First-principles data

According to r2SCAN, PtAu3 (C2/m) (+2.4% biaxial strain parallel to (001)) (remark: doubtful: the average over energy may be far from the value at the Fermi level itself, and can even change the other way) has a density of states within about 0.2 eV of the Fermi level of 0.339 states/eV per atom.
At the rVV10 level, BiGa3Te6 (R3m) shows a density of states within about 0.2 eV of the Fermi level of 0.379 states/eV per atom.
At the HSE06 level, Ni3In2Au (P6/mmm) shows a density of states within about 0.2 eV of the Fermi level of 0.490 states/eV per atom.
At the HSE06 level, Mo3Ru (P2/m) shows a density of states within about 0.2 eV of the Fermi level of 0.694 states/eV per atom and a mean Fermi velocity of 5.496 10⁵ m/s.
According to LDA, Cu2Sb (P6_3/mmc) has a density of states within about 0.2 eV of the Fermi level of 0.329 states/eV per atom.
According to HISS, V2MoFe (Fm-3m) has a density of states within about 0.2 eV of the Fermi level of 0.221 states/eV per atom, a shear modulus (Hill average) of 139.7 GPa, a Young's modulus (Hill average) of 353.6 GPa, an elastic constant C11 of 517.0 GPa, an elastic constant C12 of 118.2 GPa and an elastic constant C44 of 109.7 GPa.
According to HSE06, marcasite-type RuN2 (uniaxial strain ε = +1.5% along [001]) has a density of states within about 0.2 eV of the Fermi level of 0.228 states/eV per atom, an energy relative to the unstrained cell of 1.647 meV/atom and a uniaxial stress, positive in tension of 4.853 GPa.
In the lab, CeCuSi (P63/mmc) shows an ordered moment of 1.25 μB (polycrystal, for Ce, 2.5 K, neutron powder diffraction). According to HSE06, CeCuSi (P6_3/mmc) has a density of states within about 0.2 eV of the Fermi level of 0.158 states/eV per atom, a spin polarisation near the Fermi level of 44.63 % and a largest spin moment on one atom of 0.996 μB.
At the N12 level, Sc2PC (R-3m) (lattice parameters set to Sc2PO values) shows a density of states within about 0.2 eV of the Fermi level of 0.508 states/eV per atom, a mean Fermi velocity of 5.138 10⁵ m/s, a Drude plasma energy (mean over directions) of 5.381 eV, a Drude plasma energy (in the basal plane) of 5.576 eV, a Drude plasma energy (along c) of 4.967 eV and a resistivity times mean free path, ρλ (mean over directions) of 9.797 10⁻¹⁶ Ω m².
According to vdW-DF2, LaSc3 (P-6m2) has a density of states within about 0.2 eV of the Fermi level of 1.899 states/eV per atom and a mean Fermi velocity of 1.764 10⁵ m/s.
At the PBEsol level, NbInSn (Cmcm) (lattice parameters set to ZrInSn values) shows a density of states within about 0.2 eV of the Fermi level of 0.448 states/eV per atom.
At the r2SCAN level, Sc4P3Se (Pm-3m) (lattice parameters set to Sc4As3Se values) shows a density of states within about 0.2 eV of the Fermi level of 0.225 states/eV per atom.
According to r2SCAN, HfTaMoRu (P4mm) has a density of states within about 0.2 eV of the Fermi level of 0.707 states/eV per atom, a mean Fermi velocity of 4.193 10⁵ m/s, a Drude plasma energy (mean over directions) of 5.624 eV, a Drude plasma energy (in the basal plane) of 5.854 eV, a Drude plasma energy (along c) of 5.132 eV and a resistivity times mean free path, ρλ (mean over directions) of 8.625 10⁻¹⁶ Ω m².
According to r2SCAN, MoCoRh5Al (Pmmm) has a density of states within about 0.2 eV of the Fermi level of 0.636 states/eV per atom.
According to TM, SrAg2PbS4 (I-42m) (uniaxial strain ε = +0.75% along [100]) has a density of states within about 0.2 eV of the Fermi level of 0.569 states/eV per atom.
According to LDA, Mo5Ru (P4/mmm) has a density of states within about 0.2 eV of the Fermi level of 1.058 states/eV per atom.
At the PBEsol level, YZr2N3 (P-3m1) shows a density of states within about 0.2 eV of the Fermi level of 0.265 states/eV per atom, a shear modulus (Hill average) of 159.0 GPa, a Young's modulus (Hill average) of 389.2 GPa, an elastic constant C11 of 435.7 GPa, an elastic constant C12 of 120.8 GPa and an elastic constant C13 of 144.6 GPa.
At the r2SCAN level, CrB-type MoB shows a density of states within about 0.2 eV of the Fermi level of 0.425 states/eV per atom and a mean Fermi velocity of 6.101 10⁵ m/s.
At the AM05 level, Hg2SnGeAs4 (I-42m) shows a density of states within about 0.2 eV of the Fermi level of 0.143 states/eV per atom.
At the r2SCAN level, Mo2N (R-3m) (under an applied pressure of 2 GPa) shows a density of states within about 0.2 eV of the Fermi level of 0.534 states/eV per atom and a mean Fermi velocity of 4.092 10⁵ m/s.
According to MS-B86bl, TiPtCuAl (F-43m) has a density of states within about 0.2 eV of the Fermi level of 0.399 states/eV per atom and a mean Fermi velocity of 2.843 10⁵ m/s.
According to r2SCAN, TiPtNi2 (P4/mmm) has a density of states within about 0.2 eV of the Fermi level of 0.273 states/eV per atom, a mean Fermi velocity of 2.690 10⁵ m/s, a Drude plasma energy (mean over directions) of 2.606 eV, a Drude plasma energy (in the basal plane) of 2.711 eV, a Drude plasma energy (along c) of 2.382 eV and a resistivity times mean free path, ρλ (mean over directions) of 37.40 10⁻¹⁶ Ω m².
At the r2SCAN level, alpha-VIr (Cmmm) shows a density of states within about 0.2 eV of the Fermi level of 0.504 states/eV per atom and a mean Fermi velocity of 3.123 10⁵ m/s.
According to HSE06, L12 Pt3Ag ((001) in-plane biaxial strain of +2.4%, no out-of-plane cell relaxation) has a density of states within about 0.2 eV of the Fermi level of 0.678 states/eV per atom, a mean Fermi velocity of 5.261 10⁵ m/s, an energy relative to the unstrained cell of 23.32 meV/atom and a mean in-plane stress, positive in tension of 9.428 GPa.